{"compound": "cubic Ag₃Ge₅P₆", "space_group": "I4̄3m, No. 217", "method": "G0W0 with spin-orbit coupling", "computed band gap [eV]": 0.89, "lab value": "band gap = 0.76 eV (single crystal, p-type)"}
{"compound": "wurtzite cadmium monosulfide", "space_group": "P6₃mc, No. 186", "method": "DD-r2SCANH with spin-orbit coupling", "computed band gap [eV]": 2.69, "lab value": "band gap = 2.4 eV (greenockite)"}
{"compound": "rhombohedral Ba₇Ti₂Nb₄O₂₁", "space_group": "R3̄m, No. 166", "method": "HSE06", "computed band gap [eV]": 4.03}
{"compound": "monoclinic SrTbF₅", "space_group": "P2₁/c, No. 14", "method": "HSE06", "remark": "4f levels left out", "computed band gap [eV]": 9.15}
{"compound": "ZnIn4P4S", "space_group": "R3m", "method": "DD-r2SCANH with spin-orbit coupling", "computed band gap [eV]": 1.51}
{"compound": "Al2GeTe", "space_group": "I-42d", "method": "DD-r2SCANH with spin-orbit coupling", "computed band gap [eV]": 1.62}
{"compound": "monoclinic In₃₁PTe₃₂S₁₆", "space_group": "Cm, No. 8", "method": "HSEsol", "computed band gap [eV]": 1.25}
{"compound": "monoclinic IrB₂₆N₂₇", "space_group": "Cm, No. 8", "method": "r2SCAN+rVV10", "computed band gap [eV]": 2.34}
{"compound": "monoclinic SnGe₂O₆", "space_group": "C2/c, No. 15", "method": "HSE06", "computed band gap [eV]": 4.16}
{"compound": "beta-cristobalite silicon(IV) oxide", "space_group": "Fd3̄m, No. 227", "method": "HSE06", "computed band gap [eV]": 7.16, "lab value": "SiO2 (phase not stated): band gap = 9.0 eV (300 K)"}
{"compound": "orthorhombic Mg₃Rh₃Ga", "space_group": "Cmmm, No. 65", "method": "r²SCAN", "computed band gap [eV]": 0.00}
{"compound": "triclinic Lu₁₇Al₆HfO₃₆", "space_group": "P1, No. 1", "method": "HSE06", "computed band gap [eV]": 1.09}
{"compound": "monoclinic Cs₂Cd₂O₃", "space_group": "P2₁/c, No. 14", "method": "HSE06", "computed band gap [eV]": 2.12}
{"compound": "monoclinic Cs₃BP₂", "space_group": "C2/c, No. 15", "system": "start: r²SCAN", "method": "GW (G0W0 from r2SCAN)", "computed band gap [eV]": 3.03}
{"compound": "trigonal Sr₈Pt₇TiTe₈O₄₈", "space_group": "P312, No. 149", "method": "r2SCANh", "computed band gap [eV]": 3.61}
{"compound": "triclinic AgBi₃Ta₁₂O₃₆", "space_group": "P1, No. 1", "method": "HSE06", "computed band gap [eV]": 0.99}
{"compound": "cubic potassium metaaluminate", "method": "DD-r2SCANH", "computed band gap [eV]": 6.99}
{"compound": "In4AlAs3Se3", "space_group": "Pmm2", "method": "HSE06", "computed band gap [eV]": 1.06}
{"compound": "La(CN2)F", "space_group": "Cmcm", "method": "DD-RSH-CAM with spin-orbit coupling", "computed band gap [eV]": 5.02}
{"compound": "alpha-elemental boron", "space_group": "R3̄m, No. 166", "method": "r²SCAN", "computed band gap [eV]": 1.61, "lab value": "B (β-B, R-3m): band gap = 1.5 eV"}
{"compound": "orthorhombic Ac₃P₂S", "space_group": "Immm, No. 71", "method": "PBEsol", "computed band gap [eV]": 0.00}
{"compound": "Lu17Al6TcO36", "space_group": "P1", "method": "HSE06", "computed band gap [eV]": 2.44}
{"compound": "cubic Mg₃SbN", "space_group": "Pm3̄m, No. 221", "method": "HSE06", "computed band gap [eV]": 1.42, "lab value": "Mg3SbN (Pm-3m): smallest direct gap = 1.3 eV (film, 295 K, optical absorption onset)"}
{"compound": "tetragonal HgCdSe₂", "space_group": "P4̄m2, No. 115", "method": "r2SCAN+rVV10", "computed band gap [eV]": 0.12}